First-principles data

According to DFT-LDA, VMo2NbO8 [Pmmm] (at p = 12 GPa) (remark: doubtful) has a density of states within about 0.4 eV of the Fermi level of 0.551 states/eV per atom.

According to r2SCAN+D3(BJ), ordered GaTe0.5Se0.5 [R3m] (biaxially strained by -0.75% in the (0001) plane) has a volume of 27.2 Å³/atom.

At the GGA-PBE level, TaNb3N4 [Pmm2] shows a shear modulus (Hill average) of 237.6 GPa, a Young's modulus (Hill average) of 571.0 GPa, a Poisson's ratio (Hill average) of 0.202, a longitudinal speed of sound in a polycrystal of 8.062 km/s and a transverse speed of sound in a polycrystal of 4.928 km/s.

At the GGA-PBEsol level, Ta2NbN3 [Imm2] (-0.75% uniaxial strain along [010]) shows a theoretical band gap of 0.00 eV.

At the SCAN level, ordered Sn0.125Si0.375Ge0.5 [P3m1] shows a density of states within about 0.2 eV of the Fermi level of 0.059 states/eV per atom.

According to AM05, ordered Ta0.25Nb0.75C [Pmm2] (remark: doubtful: it includes the strain energy of another functional's geometry) has a formation energy of -0.40 eV/atom.

According to GGA-PBE, AuAg3In3Ga [Amm2] has a longest distance from Au to its first shell of neighbours of 3.253 Å.

According to GGA-PBEsol, ordered AlP0.75As0.25 [Amm2] (uniaxially strained by +2.4% along [010]) has a hole mass (harmonic mean over directions) of 0.321 m_e, an energy relative to the unstrained cell of 4.273 meV/atom and a uniaxial stress, positive in tension of 2.693 GPa.

According to GGA-PBE, Fe2IrNi5 [I4/mmm] (at p = 16 GPa) has a change in volume of -6.437 %.

At the r2SCAN+rVV10 level, CdS [P63/mmc] (remark: without LO-TO splitting) shows a highest zone-center phonon frequency of 277 cm-1. Measurements on CdS (F-43m) find a highest zone-centre phonon of 246 cm⁻¹ (film, 4.1 nm, 100 K, in situ resonant Raman).

At the GGA-PBEsol level, a two-dimensional crystal of GaTe (+4% in-plane uniaxial strain perpendicular to the shortest lattice vector, other dimensions fixed) shows a mean electron effective mass of 0.21 m_e.

According to AM05, Ta2S5 [Cmmm] (at 1.5 GPa) has a density of states within about 0.2 eV of the Fermi level of 0.538 states/eV per atom.